DFT results

crystal  space group  system  method  result  observed
NaCuClI  P3m1  -  PET-OMat-S (machine-learned potential)  formation energy per atom -1.03 eV/atom  -
CoPt₃  Pm3̄m  -  MVS  calculated bandgap energy 0.00 eV  -
Sc₂IrNi  Fm3̄m  -  PBEsol  D(E) averaged from about 0.4 eV below to about 0.4 eV above E_F 0.542 states/eV per atom  -
NbVC₂  Pmmn  2/2 SL  PBEsol  formation energy per atom -0.53 eV/atom  -
TiCoRhSi  Cmmm  2/2 SL  PBEsol  atomic volume 12.4 Å3/atom  -
MoCoNi₃  Cm  -  MACE-MPA-0 (machine-learned potential)  formation energy per atom -0.03 eV/atom  -
MnFeW₂P₄  P6̄m2  2/2 SL  WC  net spin moment 0.22 Bohr magnetons per atom  -
CdTe  P6₃/mmc  -  SG4  atomic volume 27.2 Å3/atom  CdTe (F-43m): volume = 34.01 Å³/atom (diffraction)